Computed values

Measurements on CrN (Fm-3m) find a volume of 8.92 Å³/atom (diffraction). AM05 predicts that hexagonal CrN (P6̄m2, hexagonal) has a volume of 7.8 Å^3/atom.
PBEsol gives Ge3C (P-6m2) a volume of 17.4 Å^3/atom.
Measurements on Co9S8 (Fm-3m) find a volume of 14.39 Å³/atom (diffraction). r²SCAN predicts that cubic Co₉S₈ (Fm3̄m, cubic) has a volume of 13.5 Å^3/atom.
PBE predicts that rhombohedral ZnSiN₂ (R3m, rhombohedral) has a volume of 10.8 Å^3/atom.
PBEsol predicts that cubic LuVO₃ (Pm3̄m, cubic) has a volume of 10.6 Å^3/atom.
PBE predicts that TaNbO5 (Pm) (+1.2% biaxial strain in the (010) plane) has a volume of 14.4 Å^3/atom.
Experimentally, CdAu (Pm-3m) has a volume of 18.30 Å³/atom (diffraction). PET-OMat-S (machine-learned potential) gives B2 CdAu (Pm3̄m, cubic) a volume of 19.5 Å^3/atom.
When Ti (Im-3m) is measured, the volume is 17.68 Å³/atom (298 K, diffraction). r2SCAN+rVV10 gives cubic Ti (Im3̄m, cubic) a volume of 17.1 Å^3/atom.
PBE predicts that trigonal HfWTaC₃ (P3̄m1, trigonal) (at 15 gigapascals) has a volume of 10.8 Å^3/atom.
r²SCAN gives monoclinic GaAlS₃ (Cc, monoclinic) (under biaxial strain of -0.75% in the (001) plane) a volume of 21.6 Å^3/atom.
In experiments on unstrained Cr2O3 (R-3c), the volume is 9.64 Å³/atom (diffraction). rigid-ion Morse (force field) predicts that eskolaite (Cr₂O₃) (uniaxial [112̄0] strain of +2.25%) has a volume of 9.9 Å^3/atom.
When MgH2 (P42/mnm) is measured, the volume is 10.27 Å³/atom (diffraction). r²SCAN predicts that γ-MgH₂ (initial structure: Pbcn) has a volume of 9.9 Å^3/atom.
Experiment gives Sr5Si3 (I4/mcm) a volume of 32.17 Å³/atom (298 K, diffraction). PBE gives tetragonal Sr₅Si₃ (I4/mcm, tetragonal) a volume of 32.4 Å^3/atom.
MACE-MPA-0 (machine-learned potential) predicts that CoFeNi2 (P4mm) (+1% uniaxial strain along [001]) has a volume of 11.2 Å^3/atom.
PET-MAD-S 1.6 (machine-learned potential) gives monoclinic In₂B₂N₃As (Cm, monoclinic) a volume of 12.7 Å^3/atom.
PBE gives AgCrSSe (R3m) (at 6 GPa) a volume of 18.5 Å^3/atom.